DFT results

DFT-PBEsol run on rock-salt BaO, +1% biaxial strain in the (001) plane, other dimensions held (remark: doubtful: two programs disagree under PBEsol) finished: lowest optical-branch frequency at the BZ center (negative for an imaginary mode) = 67.52 cm-1
DFT-PBEsol run on TiSc2Mg (Cmmm) (remark: doubtful: it relaxed to a cell whose proportions differ from the given one's by over 8%) finished: computed band gap = 0.00 eV
DFT-r2SCAN run on CdPdScBa (R3m) finished: volume per atom = 29.6 Å³ per atom
SCAN run on MgNaAs (P-6m2) (remark: doubtful: it includes the strain energy of another functional's geometry) finished: ΔEf = -0.54 eV atom⁻¹
rev-vdW-DF2 run on C49 HfSi2 (Cmcm), +1.5% biaxial strain in the (010) plane finished: density of states N(E) averaged over approximately EF ± 0.2 eV = 0.263 states/eV per atom
SevenNet-l3i5 (machine-learned potential) run on Mg2OS (Cm) finished: ΔEf = -1.90 eV atom⁻¹
PET-OMAD-S (machine-learned potential) run on AlScBa (I4/mmm) (remark: without LO-TO splitting) finished: highest phonon wavenumber at q = 0 (without LO–TO splitting) = 247 cm-1
PET-OMAD-S (machine-learned potential) run on InScY2N4 (R3m) (remark: without LO-TO splitting) finished: highest phonon wavenumber at q = 0 (without LO–TO splitting) = 598 cm-1
DFT-PBEsol run on ZnPt4Ge2 (P4/mmm) finished: bulk elastic modulus = 189 GPa
DFT-r2SCAN run on Nb3WTa2 (Amm2) finished: resistivity ρ at 300 K = 17.5 uOhm cm
DFT (LDA) run on NbAgK2O4 (I-4), on the lattice of K2NaNbO4 finished: computed band gap = 2.13 eV
r2SCAN0 run on brookite TiO2 (Pbca) finished: volume per atom = 10.5 Å³ per atom [experiment: volume = 10.72 Å³/atom (diffraction)]